Calculated properties

- chalcopyrite cadmium germanium diarsenide: LDA (remark: without LO-TO splitting) top optical phonon 264 cm⁻¹ [measured: highest zone-centre phonon = 274 cm⁻¹ (at room temperature, by Raman scattering, on a slice of an ingot)]
- Ho3Ni7C2 (space group R-3m): GGA-PBE energy of formation -0.28 eV per atom
- NiAs-type TiAs (space group P63/mmc): GGA-PBE volume 18.1 Å³ per atom
- Ba2TiSnO6 (space group Fm-3m), P = 6 GPa: GGA-PBEsol volume 12.9 Å³ per atom
- rock-salt BaS (space group Fm-3m), +2% uniaxial strain along [001], other dimensions held: GW (G₀W₀@PBE) calculated smallest direct gap 3.555 eV [measured: unstrained BaS (NaCl structure, Fm-3m): smallest direct gap = 3.94 eV (2 K, at X)]
- HfWO5 (space group Pmn21), -0.5% uniaxial strain along [001]: revTPSS calculated band gap 0.99 eV
- Cd2Zn3Te5 (space group R3m): GGA-PBEsol calculated smallest direct gap 0.762 eV [measured: Cd0.4Zn0.6Te (alloy, zincblende, F-43m): optical gap = 1.7 eV (film, direct, thermally evaporated, annealed at 400 C in Ar, UV-VIS-NIR spectroscopy)]
- Sc5In3N8 (space group Pmm2), +0.8% uniaxial strain along [010]: r²SCAN mean electron mass 0.38 electron masses
- L10 NiFe (space group P4/mmm), P = 5 GPa: PW91 volume 11.0 Å³ per atom [measured: NiFe (P4/mmm) at ambient pressure: volume = 11.49 Å³/atom (diffraction)]
- YAlN2 (space group P4/mmm): PET-MAD-S 1.6 (machine-learned potential) volume 12.1 Å³ per atom
- Al3NAs2 (space group P3m1): HSE03 calculated band gap 0.00 eV
- InSbSeTe2 (space group Cm): HSE calculated band gap 0.49 eV
- Li4Au2InSn (space group R3m): MACE-MPA-0 (machine-learned potential) lowest optical phonon at the zone centre (negative if imaginary) 39.59 cm⁻¹
- Nb4W3Mo (space group Pm), -1.5% isotropic strain within the (001) plane: r²SCAN density of states within about 0.2 eV of the Fermi level 0.594 states/eV per atom, energy relative to the unstrained cell 6.170 meV/atom, mean in-plane stress, positive in tension -4.020 GPa
- wittichenite (Cu3BiS3), -3.6% isotropic strain within the (100) plane: r²SCAN mean electron mass 0.49 electron masses
- Cd5ZnSSe5 (space group Pm), under uniaxial strain of +2.4% in the [010] direction: HSE06@PBE calculated smallest direct gap 1.289 eV